Calculated properties

SevenNet-l3i5 (machine-learned potential) run on half-Heusler MnCoTe finished: average volume per atom = 16.8 Å³ per atom
PBE+D3(BJ) run on ordered W0.5Mo0.5S1.5Se0.5 (space group P3m1) finished: average volume per atom = 17.9 Å³ per atom
DFT (PBEsol) run on In2GaAlP4 (space group P3m1) finished: average volume per atom = 22.8 Å³ per atom
EAM (force field) run on intermetallic PtCuAl2 (space group P2/m), biaxially strained by -1.5% in the (001) plane (remark: doubtful: it relaxed to a cell whose proportions differ from the given one's by over 8%) finished: average volume per atom = 14.1 Å³ per atom
DFT (PBEsol) run on ordered PbS0.5Se0.25Te0.25 (space group Cmmm) finished: average volume per atom = 28.4 Å³ per atom
DFT-LDA run on HfSiO4 (space group F-43m) finished: average volume per atom = 22.8 Å³ per atom; vs experiment: HfSiO4 (I41/amd): volume 10.73 Å³/atom (diffraction)
SevenNet-0 (machine-learned potential) run on elpasolite Cs2LiLaCl6 (space group Fm-3m) finished: average volume per atom = 31.9 Å³ per atom
PET-OMat-S (machine-learned potential) run on Pd2AuAg (space group C2/m), at 5 GPa finished: average volume per atom = 15.9 Å³ per atom
MS2 run on calcium magnesium antimonide (CaMg2Sb2) (space group P-3m1), biaxially strained by +1.5% in the (0001) plane finished: average volume per atom = 29.0 Å³ per atom; vs experiment: unstrained CaMg2Sb2 (P-3m1): volume 28.51 Å³/atom (diffraction)
DFT (PBEsol) run on vacancy-ordered double perovskite Cs2TeI6 finished: average volume per atom = 43.3 Å³ per atom
PBE+D3(BJ) run on Al3B5N8 (space group P3m1) finished: average volume per atom = 10.0 Å³ per atom
DFT (PBE) run on magnesium mercury nitride (MgHg2N2) (space group P-3m1) finished: average volume per atom = 14.7 Å³ per atom
DFT (PBEsol) run on scandium yttrium nitride (ScYN2) (space group P3m1) finished: average volume per atom = 15.1 Å³ per atom
DFT (PBEsol) run on pyrite-type PdSe2 finished: average volume per atom = 19.4 Å³ per atom; vs experiment: PdSe2 (Pbca): volume 21.20 Å³/atom (diffraction)
PET-OMat-S (machine-learned potential) run on LaRh5 (space group P6/mmm) finished: average volume per atom = 17.6 Å³ per atom
revTPSS run on SiC (space group P63/mmc) finished: average volume per atom = 8.3 Å³ per atom; vs experiment: SiC (R3m): volume 10.33 Å³/atom (diffraction)